Computed values

Within DFT-PBE, Ta4C5 (space group I4/m) (-2% biaxial strain in the (001) plane) is found to have a unit-cell parameter a of 6.909 Å, a c-axis length of 4.430 Å, a crystal density of 12.31 g/cm3, a mean nearest-neighbor separation of 2.132 Å, a distance from carbon to the closest atom in its first coordination shell of 2.128 Å and a longest C bond length in the first coordination shell of 2.216 Å.

Ba2CoSe2O6Cl2 (space group No. 58) (under uniaxial strain of -1% in the [010] direction) was studied in DFT-PBEsol, where its unit-cell parameter a equals 6.799 Å, its cell length b equals 12.38 Å, its c-axis length equals 5.354 Å, its crystal density equals 4.854 g/cm3, its mean nearest-neighbor separation equals 2.016 Å and its distance from cobalt to the closest atom in its first coordination shell equals 2.034 Å. In experiments on Ba2CoSe2O6Cl2 (Pnnm), a = 6.763, b = 12.645, c = 5.387 Å (293 K, diffraction, on the paper's own axes).

In2HfSiO7 (space group Cm) was studied in DFT-PBEsol, where its unit-cell parameter a equals 6.597 Å, its cell length b equals 8.814 Å, its c-axis length equals 5.211 Å, its crystal density equals 6.120 g/cm3, its mean nearest-neighbor separation equals 1.832 Å and its conventional unit cell angle β equals 101.0 degrees.

Ge2Sb2Te5 (space group Cm) (-1.5% uniaxial strain along [001]) was studied in DFT-r2SCAN, where its unit-cell parameter a equals 13.48 Å, its cell length b equals 6.084 Å, its c-axis length equals 9.432 Å, its crystal density equals 6.009 g/cm3, its mean nearest-neighbor separation equals 2.815 Å and its distance from tellurium to the closest atom in its first coordination shell equals 2.717 Å. Measurements on unstrained Ge2Sb2Te5 (trigonal, P-3m1) find a density of 6.35 g/cm³ (single crystal, X-ray density).

MnFe (space group No. 129) (ε_biax = +1.5% in the (001) plane) was studied in DFT-PBEsol, where its unit-cell parameter a equals 2.807 Å, its c-axis length equals 5.559 Å, its crystal density equals 8.398 g/cm3, its mean nearest-neighbor separation equals 2.402 Å, its distance from iron to the closest atom in its first coordination shell equals 2.417 Å and its longest Fe bond length in the first coordination shell equals 2.444 Å.

TiSn2S6 (space group P-3m1) (+2.4% biaxial strain in the (0001) plane) was studied in PBE+D3(BJ), where its unit-cell parameter a equals 3.664 Å, its c-axis length equals 16.85 Å, its crystal density equals 4.048 g/cm3, its mean nearest-neighbor separation equals 2.548 Å, its distance from titanium to the closest atom in its first coordination shell equals 2.481 Å and its longest Ti bond length in the first coordination shell equals 2.481 Å.

ScCrGe (space group No. 62) was studied in DFT-PBE, where its unit-cell parameter a equals 6.705 Å, its cell length b equals 3.825 Å and its c-axis length equals 7.889 Å.

Within DFT-PBEsol, MgZnPI (space group No. 156) (P = 8 GPa) is found to have a unit-cell parameter a of 4.083 Å, a c-axis length of 6.289 Å, a crystal density of 4.528 g/cm3, a mean nearest-neighbor separation of 2.380 Å, a distance from zinc to the closest atom in its first coordination shell of 2.211 Å and a longest Zn bond length in the first coordination shell of 2.211 Å.

Within DFT-PBEsol, CoNi4Cu5 (space group No. 187) (ε_biax = -1.5% in the (0001) plane) (remark: doubtful) is found to have a unit-cell parameter a of 2.421 Å, a c-axis length of 20.68 Å, a crystal density of 9.670 g/cm3, a mean nearest-neighbor separation of 2.421 Å, a distance from cobalt to the closest atom in its first coordination shell of 2.421 Å and a longest Co bond length in the first coordination shell of 2.499 Å.

Within DFT-PBE, AgCdVO4 (space group Pnma) is found to have a unit-cell parameter a of 10.02 Å, a cell length b of 7.064 Å, a c-axis length of 5.524 Å, a crystal density of 5.696 g/cm3, a mean nearest-neighbor separation of 1.897 Å and a distance from oxygen to the closest atom in its first coordination shell of 1.708 Å. In experiments on it, a = 9.786, b = 6.994, c = 5.439 Å (diffraction, on the paper's own axes).

Mn3FeNi12 (space group No. 123) was studied in DFT (LDA), where its unit-cell parameter a equals 3.454 Å, its c-axis length equals 13.84 Å, its crystal density equals 9.302 g/cm3 and its mean nearest-neighbor separation equals 2.438 Å.

Sr2MnIn2O6 (space group I4/mmm) was studied in PBE+U, where its unit-cell parameter a equals 3.819 Å and its c-axis length equals 22.19 Å.